{"formula": "wurtzite CdSe", "sg": "P63mc", "xc": "DFT (PBEsol)", "remark": "doubtful", "c-axis coefficient of thermal expansion (CTE) at 300 K [10⁻⁶/K]": 2.669, "expt.": "linear thermal expansion coefficient 2.45 10⁻⁶/K (wurtzite, along c, 300 K)"}
{"formula": "HgRb₂O₂", "sg": "I4/mmm", "xc": "DFT (PBEsol)", "remark": "doubtful", "c-axis coefficient of thermal expansion (CTE) at 300 K [10⁻⁶/K]": 7.436}
{"formula": "cristobalite-like boron phosphate", "xc": "DFT (PBEsol)", "remark": "doubtful", "c-axis coefficient of thermal expansion (CTE) at 300 K [10⁻⁶/K]": -2.408, "expt.": "linear thermal expansion coefficient 2.1 10⁻⁶/K (powder, along c, 298 to 1173 K, high-temperature X-ray diffraction)"}
{"formula": "B₂NP", "sg": "P3m1", "xc": "DFT (PBEsol)", "remark": "doubtful", "c-axis coefficient of thermal expansion (CTE) at 300 K [10⁻⁶/K]": 1.355}
{"formula": "wurtzite cadmium telluride", "sg": "P6₃mc", "xc": "DFT (PBEsol)", "remark": "doubtful", "c-axis coefficient of thermal expansion (CTE) at 300 K [10⁻⁶/K]": 4.812, "expt.": "CdTe (zincblende, F-43m): linear thermal expansion coefficient 5.1 10⁻⁶/K (300 K)"}